Simulation summary

- In<sub>2</sub>Al<sub>4</sub>AsP<sub>5</sub> in Cm, monoclinic: r²SCAN+rVV10 heat of formation -0.59 eV/atom
- CaTi4SiN3 in Pmma: r²SCAN atomic volume 14.6 Å³/atom
- Li2CuSbS4 in I-42m: a learned potential, on slabs that it relaxed and DFT didn't mean surface energy γ of the equilibrium morphology (slabs relaxed by ML force field, not by DFT) 0.48 J m-2, relative area of the predominant {hkl} family on the equilibrium crystal shape (ECS), from MLIP-optimized slabs without DFT reoptimization 61 %, Wulff shape flatness (MLIP-relaxed slabs, no DFT relaxation) 1, equilibrium crystal shape (ECS) elongation from MLFF-relaxed slabs without DFT relaxation 1.21, Wulff particle sphericity Ψ (surface slabs relaxed by a machine-learning force field, not DFT) 0.92
- Sc<sub>6</sub>Ni<sub>13</sub>Pt<sub>3</sub>Si<sub>7</sub> in R3m, rhombohedral, helium interstitial: r²SCAN binding energy (BE) of one additional He atom -0.91 eV, partial atomic volume of a single added He atom 3.0 Å3, net spin moment change of the simulation cell after inserting one helium atom -1.65 μB
- BaScGe in P4/nmm, tetragonal: r²SCAN total magnetic moment per atom 0.28 μB/atom
- Bi6Al5IrTe6O36 in P321, (10-12) surface: r²SCAN surface energy γ 0.98 J m-2
- BaPt2Au3 in P6/mmm, (21-31) surface: r²SCAN vacuum work function 4.21 eV
- CaLa<sub>2</sub>ZrO<sub>6</sub>(11-2) in P2<sub>1</sub>/c, monoclinic: r²SCAN surface energy γ 1.11 J m-2
- antiperovskite Sr<sub>3</sub>GeO in Pnma, orthorhombic: r²SCAN+rVV10 atomic volume 25.5 Å³/atom [measured: volume 25.73 Å³/atom (diffraction)]
- Hf<sub>2</sub>Te in I4/mmm, tetragonal: r²SCAN total magnetic moment per atom 0.00 μB/atom
- K<sub>2</sub>Y<sub>2</sub>S<sub>3</sub> in R-3m, rhombohedral: optB86b-vdW atomic volume 28.2 Å³/atom
- GeOsSe in Pmn2<sub>1</sub>, orthorhombic: r²SCAN G 111 GPa, elastic modulus (E) 267 GPa
- Zr<sub>5</sub>TiN<sub>4</sub> in Cm, monoclinic: r²SCAN G 98 GPa, elastic modulus (E) 250 GPa
- Cu5S3 in R-3m, no spin: r²SCAN atomic volume 16.5 Å³/atom
- ScTaC<sub>2</sub> in Pnma, orthorhombic: r²SCAN atomic volume 12.5 Å³/atom
- Lu3RuC in P4/mmm: r²SCAN heat of formation -0.42 eV/atom
- Cs<sub>2</sub>MgCd<sub>2</sub>Te<sub>4</sub> in Ibam, orthorhombic: r²SCAN+rVV10 incompressibility 20 GPa
- PdIn<sub>7</sub>V<sub>7</sub>O<sub>28</sub>(SO<sub>4</sub>) in P1, triclinic: r²SCANh heat of formation -2.13 eV/atom
- Mg<sub>3</sub>Sc<sub>6</sub>Hf<sub>2</sub>Te<sub>16</sub> in P-3m1, trigonal: r²SCAN+rVV10 ρ 5.75 g/cm3, E<sub>compound</sub> − E<sub>competing</sub> phases 25 meV/atom, energy of cohesion 4.34 eV/atom
- TaPd<sub>3</sub> in Pmmn, orthorhombic: r²SCAN ρ 13.65 g/cm3, E<sub>compound</sub> − E<sub>competing</sub> phases 10 meV/atom, energy of cohesion 5.54 eV/atom, density of states at the Fermi level 0.48 per eV per atom
- Sc<sub>3</sub>AlN<sub>2</sub> in P6<sub>3</sub>/mmc, hexagonal: r²SCAN+rVV10 elongation of the Wulff polyhedron 1.3, flatness of the equilibrium crystal habit 1, dominant facet family's share of the equilibrium crystal shape (ECS) area 51 %, area-weighted mean surface energy from the Wulff construction 1.79 J m-2, energy of formation of a 5 nm nanocrystal -1.414 eV/atom, sphericity of the equilibrium crystal shape 0.93
- Ru3AlGe2 in Cmmm: r²SCAN heat of formation -0.43 eV/atom
- Ba<sub>2</sub>NiNbO<sub>6</sub> in P6<sub>3</sub>/mmc, hexagonal: r²SCAN+U heat of formation -2.74 eV/atom
- NbTeI in C2/m, monoclinic: r²SCAN+D4 incompressibility 28 GPa
- Sr<sub>4</sub>Th<sub>3</sub>Sn<sub>2</sub>As<sub>8</sub> in R-3m, rhombohedral: r²SCAN+rVV10 area-weighted mean surface energy from the Wulff construction 0.57 J m-2, dominant facet family's share of the equilibrium crystal shape (ECS) area 59 %, flatness of the equilibrium crystal habit 2.13, elongation of the Wulff polyhedron 1, sphericity of the equilibrium crystal shape 0.77, energy of formation of a 5 nm nanocrystal -1.170 eV/atom
- ScSn<sub>2</sub>(11-20) in P6<sub>2</sub>22, hexagonal: r²SCAN surface energy γ 0.82 J m-2
- KCoGa<sub>4</sub>(001) in Pmma, orthorhombic, no spin: r²SCAN+rVV10 surface energy γ 0.48 J m-2
- Na<sub>4</sub>Ag<sub>2</sub>MnCl<sub>8</sub> in I4/mmm, tetragonal, gap: HSE06, wavelength: 589, thickness: 500: r²SCAN+rVV10 with independent particles and HSE06's gap polarization anisotropy of the absorption onset 0.81 eV, α at λ = 589 nm 0.00 per μm, theoretical maximum solar cell efficiency for a film 500 nm thick 0.0 %, electronic contribution to the relative permittivity at the independent-particle level 3.08, Abbe's number 35.0
- Cu<sub>2</sub>ZnSiTe<sub>4</sub> in Pmn2<sub>1</sub>, orthorhombic: r²SCAN+rVV10 ρ 5.80 g/cm3, E<sub>compound</sub> − E<sub>competing</sub> phases 13 meV/atom, energy of cohesion 3.30 eV/atom [measured: Cu2ZnSiTe4 (tetragonal): density 5.795 g/cm³ (from X-ray cell)]
- NbReSi in P-62m, hexagonal: r²SCAN incompressibility 262 GPa
- Cs5Pd7Sc5Te19 in P3m1: r²SCAN+rVV10 atomic volume 29.5 Å³/atom
- Cr<sub>3</sub>Mn<sub>10</sub>Si<sub>5</sub> in I4mm, tetragonal: r²SCAN total magnetic moment per atom 0.18 μB/atom